La2CuS4 (I4/mmm) by DFT-PBEsol -> a 4.391 Å, lattice parameter c 15.22 Å, density ρ 5.314 g/cc, nearest-neighbor distance averaged over all atoms 2.529 Å
ZrGe₃O₈ (P2/m, #10) by MACE-MPA-0 (machine-learned potential) (remark: without LO-TO splitting) -> ω_max(Γ) 751 1/cm
O'3-NaNiO₂, -1.2% equibiaxial strain in (001) by DFT (LDA) -> magnetization M 0.2 Bohr magnetons per atom
CdSnO₂ (P4mm, #99) by PBE+D3(BJ)+U -> volume per atom 17 Å³/atom
MnFePd6 (Fm-3m), on the lattice of MnFeNi6 by DFT (LDA) -> magnetization M 0.9 Bohr magnetons per atom
LiNbO3-type MgSiO₃ by rigid-ion Morse (force field) -> volume per atom 9 Å³/atom; vs expt.: MgSiO3 (Pbca): volume 10.43 Å³/atom (diffraction)
Rb2TaNbO6 (Pmm2) by DFT-PBE -> electron effective mass 0.55 m0
Al₂Cu (P-3m1, #164) by EAM (force field) (remark: doubtful: it relaxed to a cell whose proportions differ from the given one's by over 8%) -> volume per atom 15 Å³/atom; vs expt.: Al2Cu (I4/mcm): volume 14.96 Å³/atom (diffraction)
antifluorite Na2S (Fm-3m), -0.8% biaxial strain in the (001) plane by GW (G₀W₀@PBE) -> calculated VBM–CBM gap 4.2 eV
In₈P₃As₅ (Pm, #6), 42% unlike-species pairs, Pm ordering by DFT-PBEsol -> volume per atom 27 Å³/atom
TiPtSi (F222) by DFT-PBEsol -> average DOS within approximately ±0.2 eV of the Fermi level 0.868 states/eV per atom
Fe2PtNi (P4mm) by MACE-MPA-0 (machine-learned potential) -> ΔHf -0.1 eV/atom